First-principles data

According to N12, MoVTaC2 in R3m, #160 has a theoretical bandgap of 0.0 eV.
According to LDA, VLaO4 in I4_1/a, #88 has a theoretical bandgap of 3.1 eV. Experiment gives VLaO4 (monoclinic monazite, P21/c) a band gap of 3.4 eV (powder, 300 K, diffuse reflectance).
At the HSE06 level, SnTiScNaO6 in R3, #146 shows a theoretical bandgap of 5.0 eV.
According to r2SCAN, BiScO4 in Cmmm, #65 has a theoretical bandgap of 0.7 eV.